Computed values

| Crystal | Symmetry | System | Theory | Volume [Å3/atom] | measured |
|---|---|---|---|---|---|
| monoclinic MgCuAlTe3 | #8 | - | r2SCAN meta-GGA | 29.5 | - |
| monoclinic Sc2V2O7 | #12 | magnetic ordering: ferromagnetic | r2SCAN meta-GGA | 12.8 | - |
| orthorhombic AuC6F5 | #63 | - | DFT-LDA | 12.3 | - |
| cubic ZrRuFeAl | #216 | - | DFT (PBEsol) | 14.3 | - |
| rhombohedral In4Ga2AlP7 | #160 | [1-100] axis strained uniaxially by +1% | DFT (PBEsol) | 23.2 | - |
| Y8C2BiSb3 | Amm2 | - | r2SCAN+SOC | 25.9 | - |
| Ba2FePbS6 | P4/mmm | - | DFT (PBEsol) | 24.1 | - |
| CsHTe | P21/m | - | PET-OMat-S (machine-learned potential) | 42.0 | - |
| ZrSnPt2Se8 | C2/m | - | rev-vdW-DF2 | 23.9 | - |
| CrFeCo4Al2 | R-3m | - | SevenNet-0 (machine-learned potential) | 11.6 | - |
| monoclinic NaAuSe2 | #12 | - | MACE-MPA-0 (machine-learned potential) | 27.7 | NaAuSe2 (P21/c): volume = 23.74 Å³/atom (diffraction) |
| CrPd5P | P4/mmm | - | DFT (PBEsol) | 14.5 | - |
| tetragonal La2Cu3ZnSn4 | #115 | biaxial ε∥ = +0.75%, (001) plane | PET-OMat-S (machine-learned potential) | 22.3 | - |
| tetragonal MnFe5Al4 | #123 | - | SevenNet-l3i5 (machine-learned potential) | 11.8 | - |
| trigonal CV2 | #164 | - | DFT-LDA | 10.3 | CV2 (Pbcn): volume = 10.99 Å³/atom (diffraction) |
| orthorhombic AuS2I | #20 | - | r2SCAN+rVV10 | 28.6 | - |
| orthorhombic MgSn3Se3Te | #25 | - | SCAN | 27.3 | - |
| cubic CsKMoBr6 | #216 | - | r2SCAN meta-GGA | 33.3 | - |
| monoclinic Al2SnGeO7 | #8 | - | r2SCAN meta-GGA | 11.5 | - |
| monoclinic Ba2HfBiO6 | #12 | - | SevenNet-l3i5 (machine-learned potential) | 16.0 | - |
| KRb3I4 | Cmmm | - | r2SCAN meta-GGA | 49.2 | - |
| orthorhombic Ti2Pd3 | #63 | - | DFT (PBEsol) | 15.1 | volume = 15.33 Å³/atom (diffraction) |
| orthorhombic RbCuMgS2 | #67 | - | HSE06 hybrid DFT | 24.8 | - |
| monoclinic C7H5P | #7 | [010] axis strained uniaxially by +1% | rVV10 | 11.9 | - |